{"compound": "Ni2GeO4", "space_group": "Fd-3m", "system": "Ta substituting for Ni, 1 in 8", "method": "GGA-PBEsol", "remark": "doubtful: the moment doesn't fit the electron count, so bands are partly filled on this k-mesh", "calculated largest gap near E_F [eV]": 0.333, "calculated gap between the highest occupied and lowest unoccupied levels [eV]": 0.000}
{"compound": "SrRu2SiP(100) slab", "space_group": "I4mm", "system": "4.1 Å slab", "method": "r²SCAN", "average DOS within approximately ±0.2 eV of the Fermi level [states/eV per atom]": 0.619}
{"compound": "Hf2IrNi3Si4", "space_group": "P-4m2", "method": "r²SCAN", "average DOS within approximately ±0.4 eV of the Fermi level [states/eV per atom]": 0.309}
{"compound": "Y2Se2Te", "space_group": "Immm", "method": "GGA-PBEsol", "lowest ω_opt(Γ) (< 0 if imaginary) [cm^-1]": 35.33}
{"compound": "BaAg4Sb2(100) slab", "space_group": "P42/mnm", "system": "8.5 Å slab", "method": "MACE-MPA-0 (machine-learned potential)", "specific surface energy [J m-2]": 0.48}
{"compound": "Ba2Au", "space_group": "I4/mcm", "method": "GGA-PBEsol", "elastic tensor component C33 [GPa]": 36.47, "elastic tensor component C44 [GPa]": 4.25, "polycrystalline Poisson's ratio ν (Hill average)": 0.345, "longitudinal sound speed in the polycrystalline material [km s⁻¹]": 2.235, "shear sound speed (polycrystalline) [km s⁻¹]": 1.086, "Θ_D (elastic) [K]": 107.7}
{"compound": "NbWTe4", "space_group": "P-3m1", "method": "HSE", "average DOS within approximately ±0.4 eV of the Fermi level [states/eV per atom]": 0.371}
{"compound": "ordered GaSe0.75S0.25", "space_group": "Cm", "system": "free-standing 2D crystal, 1-layer", "method": "PET-OMat-S+D3(BJ) (machine-learned potential)", "energy of cleavage [J m-2]": 0.30}
{"compound": "LaAl3O6", "space_group": "C2/c", "system": "(001) surface, 10.9 Å film", "method": "HSE", "calculated energy band gap [eV]": 5.10}
{"compound": "MgLaAgSi2(100) slab", "space_group": "I-4m2", "system": "6.4 Å slab", "method": "r²SCAN", "specific surface energy [J m-2]": 1.28}
{"compound": "Ag11CuSn3Sb", "space_group": "Pmm2", "system": "Li substituting for Ag (site 6 of 6), 1 in 22", "method": "r²SCAN", "average DOS within approximately ±0.4 eV of the Fermi level [states/eV per atom]": 0.254}
{"compound": "ordered Ta0.5Nb0.5P", "space_group": "Pc", "system": "neutral Nb monovacancy (V_{Nb}) (site 2 of 2), 32-site supercell, all Δμ = 0 relative to the elemental phases", "method": "MACE-MPA-0 (machine-learned potential)", "E_form [eV]": 3.08}
{"compound": "CaNi3Si2", "space_group": "P6/mmm", "system": "substitutional Zn on the Si site (Zn_{Si}), 1 of 12 replaced", "method": "r²SCAN+rVV10", "remark": "doubtful: it includes the strain energy of another functional's geometry", "substitution energy [eV]": 0.86}
{"compound": "RuCo2Ag", "space_group": "P3m1", "system": "(11-20) surface, 5.3 Å film", "method": "SevenNet-0 (machine-learned potential)", "specific surface energy [J m-2]": 1.88}
{"compound": "HfCu4Zn", "space_group": "F-43m", "system": "substitutional Ti on the Hf site (Ti_{Hf}), 1 of 4 replaced", "method": "HSE", "average DOS within approximately ±0.4 eV of the Fermi level [states/eV per atom]": 0.248}
{"compound": "MgSc4In3", "space_group": "Pmma", "method": "HSE12s", "average DOS within approximately ±0.4 eV of the Fermi level [states/eV per atom]": 0.562}
{"compound": "LiLa2FeO6", "space_group": "R-3", "system": "substitutional Pb on the Fe site (Pb_{Fe}), 1 of 4 replaced", "method": "WC", "remark": "not the ground state", "cell spin magnetic moment [μB]": 10, "maximum local spin moment [μB]": 2.293}
{"compound": "ZnIn2", "space_group": "Fm-3m", "system": "substitutional Tl on the In site (Tl_{In}), 1 of 16 replaced", "method": "TM", "remark": "doubtful: it includes the strain energy of another functional's geometry", "substitution energy [eV]": 0.30}
{"compound": "Ru2NiAl2", "space_group": "I4mm", "method": "r²SCAN", "formation enthalpy [eV atom⁻¹]": -0.45}
{"compound": "MoOCl4", "space_group": "I4", "system": "F substituting for O, 1 in 4", "method": "LDA", "remark": "doubtful: it includes the strain energy of another functional's geometry", "substitution energy [eV]": -0.64}
{"compound": "Ca6Sn2O", "space_group": "Fm-3m", "method": "GGA-PBEsol", "remark": "without LO-TO splitting", "highest Γ-point phonon frequency [cm^-1]": 314}
{"compound": "VTi3C3N(11-20) slab", "space_group": "R3m", "system": "7.5 Å slab", "method": "HSE", "calculated energy band gap [eV]": 0.00}
{"compound": "post-perovskite MgGeO3", "space_group": "Cmcm", "system": "Si substituting for O (4-fold site), 1 in 30", "method": "LDA", "remark": "doubtful", "calculated largest gap near E_F [eV]": 1.245, "measured": "undoped MgGeO3 (Pbca): optical gap = 5.68 eV (polycrystal, 295 K, diffuse reflectance)"}
{"compound": "ZrNi2Sn(11-20) slab", "space_group": "P63/mmc", "system": "10.6 Å slab", "method": "r²SCAN", "average DOS within approximately ±0.2 eV of the Fermi level [states/eV per atom]": 0.667}